[r2SCAN] Al₂RhRu (space group P4/mmm), (110) surface, film 4.2 angstroms in thickness: density of electronic states g(E) within roughly 0.2 eV on either side of the Fermi level = 0.819 states/eV per atom
[r2SCAN] HfTi2N3 (space group P-3m1), neutral Hf vacancy, 24-atom cell: average outward displacement of the defect's nearest neighbors = 0.081 angstrom, maximum host-atom displacement Δr_max = 0.107 angstrom
[PET-OMat-S (machine-learned potential)] bcc Ta, Zr_Ta, 1 out of 32: substitution energy = 0.52 eV
[PET-OMat-S+D3(BJ) (machine-learned potential)] AlB₂P₂As (space group Imm2), (010) surface, film 6.9 angstroms in thickness: surface energy per unit area = 1.32 J m-2
[r2SCAN] SnPbTe₂ (space group P4/mmm), (110) surface, film 6.4 angstroms in thickness: surface energy per unit area = 0.14 J m-2
[PBEsol] AlIn₄P₃Sb₂ (space group R3m), (112̄0) surface, film 6.4 angstroms in thickness: ionisation energy = 5.05 eV
[SevenNet-l3i5 (machine-learned potential)] Hf₃As₂ (space group C2/m): elastic Debye temperature θ_D = 253.6 K
[PET-MAD-S 1.6 (machine-learned potential)] Y₂ClF (space group R3m), (112̄0) surface, film 5.5 angstroms in thickness: surface energy per unit area = 0.73 J m-2
[optB86b-vdW] r-BN (space group R3m), sheet, 2 layers: calculated band-gap energy = 4.29 eV [lab value: BN (R3m): optical gap = 6.15 eV (film, 1 layer, 4 K, deep-UV reflectance contrast)]
[PBE] Ga₃In₃TeSe₅ (space group Pm): V/N = 24.8 Å^3/atom
[PET-MAD-S 1.6 (machine-learned potential)] PbGe (space group F-43m): frequency of the highest optical mode at Γ in the computed cell = 188.8 1/cm
[revPBE] ZnO, neutral V_Zn, 36-atom simulation cell, O-rich chemical potentials (remark: doubtful: it includes the strain energy of another functional's geometry): formation energy = 2.82 eV